Simulation summary

| Crystal | Symmetry | System | measured | Functional | Remark | Result |
|---|---|---|---|---|---|---|
| ordered GaAs0.5Sb0.5 | P3m1 | - | - | PBE | - | lattice parameter a 4.223 Å; c-axis length 6.963 Å; mass per unit volume 5.189 g/cm3; average distance from each atom to its closest neighbor 2.548 Å; distance from gallium to the closest atom in its first coordination shell 2.501 Å; distance from Ga to its farthest first-shell neighbor 2.697 Å |
| ordered In0.5Al0.5SnO3 | R3 | - | - | PBEsol | - | ΔE_f -1.82 eV/atom |
| ordered SnGe1.5Si0.5N4 | C2/m | ε_[100] = +1.6%, uniaxial | - | HSE06@PBE | - | calculated band-gap energy 2.12 eV |
| GeSi5 | P3m1 | - | - | GFN1-xTB (tight binding) | - | average volume per atom 22.3 Å3/atom |
| Li5PS4Cl2 | Amm2 | ε_[010] = -1.5%, uniaxial | - | r2SCAN | - | effective mass of electrons 1.16 m0 |
| In3GaSb4 | Cm | -1% biaxial strain in the (001) plane | - | PBE | - | average volume per atom 34.5 Å3/atom |
| SbHF2 | P4/mmm | - | - | PBE | - | ΔE_f -1.31 eV/atom |
| ordered SnS0.5Se1.5 | P-3m1 | in the W2SSe3 lattice | - | PBE | doubtful | density of electronic states g(E) within roughly 0.4 eV on either side of the Fermi level 0.606 states/eV per atom |
| MoSTe | R3m | under biaxial strain of +3% in the (0001) plane | - | PET-OMAD-S+D3(BJ) (machine-learned potential) | - | softest optical mode frequency at q = 0 (negative if unstable) 164.2 cm⁻¹ |
| intermetallic La2PdNiGa4 | Amm2 | +1% [010] uniaxial strain, lateral dimensions fixed | - | PBEsol | - | density of electronic states g(E) within roughly 0.2 eV on either side of the Fermi level 0.673 states/eV per atom; elastic strain energy 0.864 meV/atom; σ (uniaxial, tension positive) 1.561 GPa |
| ordered In0.5Al0.5Bi | R-3m | +3% [0001] uniaxial strain, lateral dimensions fixed | - | PBE | - | density of electronic states g(E) within roughly 0.2 eV on either side of the Fermi level 0.626 states/eV per atom; mean Fermi speed 7.924 10⁵ m/s |
| ZrSiC2 | P6_3mc | - | - | PBEsol | - | effective mass of electrons 0.46 m0 |
| scandium indium aluminum oxide ScIn2AlO6 | R3 | - | - | MACE-MPA-0 (machine-learned potential) | - | ΔE_f -2.52 eV/atom |
| BaSrTi2O6 | P4mm | +0.8% biaxial strain in the (001) plane | BaSrTi2O6 (alloy, Pm-3m): smallest direct gap = 3.96 eV (film, optical transmittance) | r2SCAN | - | calculated minimum vertical band gap 2.285 eV |
| intermetallic Ti3TaCo12 | R-3m | under biaxial strain of -1.2% in the (0001) plane | - | LDA | - | density of electronic states g(E) within roughly 0.4 eV on either side of the Fermi level 1.155 states/eV per atom; elastic strain energy 6.722 meV/atom; mean in-plane stress σ_∥ (positive = tensile) -7.678 GPa |
| calcium lead hafnium oxide CaPbHf2O6 | P4/mmm | - | - | PW91 | doubtful | effective mass of electrons 0.71 m0 |